First-principles data

- IrCu3 [I4/mmm]: LDA+SOC density of states within about 0.2 eV of the Fermi level 0.668 states/eV per atom, mean Fermi velocity 2.362 10⁵ m/s
- YAgO2 [P2/m]: DD-RSH-CAM+SOC theoretical smallest direct gap 3.995 eV
- LuNbO4 [Cmcm]: DFT (PBEsol) mean electron mass 0.89 m_e
- V2CuC [R3m]: DFT (r2SCAN) density 6.489 g/cm³, mean distance to the nearest neighbour 2.156 Å, lattice constant a 2.854 Å, lattice constant c 19.31 Å, mean distance from the Cu site to its 12 nearest neighbours 2.763 Å
- TiCo5S6 [P-31m]: DFT (r2SCAN) density 5.739 g/cm³, mean distance to the nearest neighbour 2.319 Å, lattice constant a 5.752 Å, lattice constant c 5.402 Å, mean distance from Ti to its 6 nearest neighbours 2.417 Å, mean distance from Co to its 6 nearest neighbours 2.332 Å
- TiMo3 [Fm-3m]: WC density of states within about 0.2 eV of the Fermi level 0.801 states/eV per atom, mean Fermi velocity 5.604 10⁵ m/s
- CuAlS2 [P63/mmc]: DFT-LDA theoretical smallest direct gap 1.443 eV; vs measured: CuAlS2 (I-42d): band gap 3.55 eV (as the free exciton's energy, at 10 or 77 K, by photoluminescence, on a single crystal)
- Pt3Mg [Pm-3m]: OFR2 (remark: doubtful) density of states within about 0.2 eV of the Fermi level 0.945 states/eV per atom, mean Fermi velocity 4.037 10⁵ m/s
- SrTe [P63/mmc], P = 6 GPa: r²SCAN+D3(BJ) theoretical smallest direct gap 2.149 eV; vs measured: SrTe (Fm-3m) at ambient pressure: smallest direct gap 3.6 eV (optical spectroscopy)
- ordered MoS1.25Se0.75 [Cm]: rVV10 theoretical smallest direct gap 1.244 eV
- MoReS3Te [P3m1]: rVV10 volume 20.0 Å³/atom
- KInO2 [P63/mmc]: optPBE-vdW (remark: doubtful) hole mass (harmonic mean over directions) 1.862 m_e
- CdAl4As4S [R3m], -1% biaxial strain in the (10-10) plane: DFT (r2SCAN) (remark: without LO-TO splitting) top optical phonon 465 cm-1
- ordered PbHgSe1.5Te0.5 [P3m1]: N12-SX theoretical smallest direct gap 0.857 eV, hole mass (harmonic mean over directions) 0.588 m_e
- CaMg2ZnBi2N6 [P1]: PET-OMAD-S (machine-learned potential) transverse speed of sound in a polycrystal 2.646 km/s, elastic Debye temperature 357.3 K
- Al3N2P [Imm2], +0.8% biaxial strain in the (001) plane: DFT-LDA energy relative to the unstrained cell 0.936 meV/atom, mean in-plane stress, positive in tension 1.490 GPa